DFT results

Calculations on rhombohedral B7N5P2 [R3m] with GFN1-xTB (tight binding) yield a volume of 7.5 Å³/atom.
Calculations on monoclinic CoCu11 [C2/m] (biaxial ε_∥ = +3%, (010) plane) with DFT (PBEsol) yield a volume of 11.6 Å³/atom.
Calculations on trigonal Ho2CN2O2 [P-3m1] with DFT (PBEsol) yield a volume of 13.5 Å³/atom.
Calculations on orthorhombic H4Hg2P2BrCl [Pmm2] with r2SCAN+D3(BJ) yield a volume of 20.1 Å³/atom.
Calculations on Pt2Ni3Pb4 [P3m1] (-2.25% biaxial strain in the (0001) plane) with hybrid DFT (HSE06) yield a volume of 18.3 Å³/atom.
Calculations on WMo3TiC5 [Amm2] with DFT (r2SCAN) yield a volume of 10.5 Å³/atom.
Calculations on tetragonal Fr2PtF5 [P4/mmm] with DFT (r2SCAN) yield a volume of 23.4 Å³/atom.
Calculations on IrNi3Ag6Al2 [P3m1] with PET-OMat-S (machine-learned potential) yield a volume of 15.2 Å³/atom.
With PET-OMat-S (machine-learned potential), we obtain for MgIn2Te4 [I422] (at 4 GPa) a volume of 29.6 Å³/atom.
Calculations on PuB12 [Fm-3m] with DFT (r2SCAN) yield a volume of 8.0 Å³/atom.
With r2SCAN+D3(BJ), we obtain for Hf2PtS2Se4 [Cm] (-1% uniaxial strain along [001]) a volume of 23.1 Å³/atom.
With PET-OMat-S+D3(BJ) (machine-learned potential), we obtain for triclinic C6H6N4O2 [P-1] (external pressure of 6 GPa) a volume of 7.5 Å³/atom. When C6H6N4O2 (P-1) at ambient pressure is measured, the volume is 9.31 Å³/atom (153 K, diffraction).
Calculations on tetragonal HfMnSb [P4/nmm] with MACE-MPA-0 (machine-learned potential) yield a volume of 19.0 Å³/atom.
With DFT (r2SCAN), we obtain for MgCu2TiTe4 [I-4] a volume of 28.7 Å³/atom.
Calculations on CsCl-type SrS (external pressure of 3 GPa) with DFT (r2SCAN) yield a volume of 23.2 Å³/atom. Experimentally, SrS (Fm-3m) at ambient pressure has a volume of 27.26 Å³/atom (diffraction).
With DFT (r2SCAN), we obtain for AgC2N3 [Pnma] (+3% biaxial strain in the (001) plane) a volume of 14.9 Å³/atom. When unstrained AgC2N3 (Pnma) is measured, the volume is 14.53 Å³/atom (diffraction).
Calculations on monoclinic Bi4GeSe3 [P2/c] with DFT (r2SCAN) yield a volume of 27.9 Å³/atom.
With DFT (PBEsol), we obtain for WMoGeSi3 [P4mm] a volume of 13.7 Å³/atom.
With PET-OMat-S (machine-learned potential), we obtain for tetragonal YCuSi [P4/nmm] a volume of 18.4 Å³/atom. Experimentally, YCuSi (P63/mmc) has a volume of 18.49 Å³/atom (diffraction).
With GFN1-xTB (tight binding), we obtain for hexagonal CoSi2 [P6/mmm] a volume of 13.3 Å³/atom. Experiment gives CoSi2 (Fm-3m) a volume of 12.87 Å³/atom (diffraction).
Calculations on tetragonal RuMn2Al3 [P4/mmm] with DFT (PBEsol) yield a volume of 12.8 Å³/atom.
With rigid-ion Morse (force field), we obtain for rhombohedral CoZrO3 [R-3] a volume of 12.0 Å³/atom.
With DFT (PBEsol), we obtain for TiAu4 [I4/m] (-1% biaxial strain in the (001) plane) a volume of 16.5 Å³/atom.
Calculations on orthorhombic PbSnCdSe3 [Imm2] with DFT (PBEsol) yield a volume of 25.8 Å³/atom.
With DFT (r2SCAN), we obtain for hexagonal YTa7O19 [P-6c2] (biaxial ε_∥ = +0.5%, (0001) plane) a volume of 12.4 Å³/atom.
With OFR2, we obtain for yuanjiangite (SnAu) a volume of 22.6 Å³/atom. In experiments on it, the volume is 22.35 Å³/atom (diffraction).
Calculations on C8H10N14O4 [P-1] (+2% biaxial strain in the (001) plane) with HSE06+D3 yield a volume of 10.2 Å³/atom. Experiment gives unstrained C8H10N14O4 (P-1) a volume of 9.96 Å³/atom (150 K, diffraction).
Calculations on FeCo2PtN [P4/mmm] (at 3 GPa) with MACE-MPA-0 (machine-learned potential) yield a volume of 10.7 Å³/atom.
Calculations on tetragonal YBa2Ag3O6 [P4/mmm] with MACE-MPA-0 (machine-learned potential) yield a volume of 17.9 Å³/atom.
With DFT (PBEsol), we obtain for hexagonal LiIBr2 [P63/mmc] a volume of 30.3 Å³/atom.
Calculations on orthorhombic GeAsSe [Pnna] (uniaxial strain ∥ [100]: +3%) with PET-MAD-S 1.6+D3(BJ) (machine-learned potential) yield a volume of 25.9 Å³/atom. Experimentally, unstrained GeAsSe (Pnna) has a volume of 24.94 Å³/atom (diffraction).
Calculations on orthorhombic Co2Pd6Ni [Fmmm] (biaxial ε_∥ = -0.75%, (001) plane) with EAM (force field) yield a volume of 13.6 Å³/atom.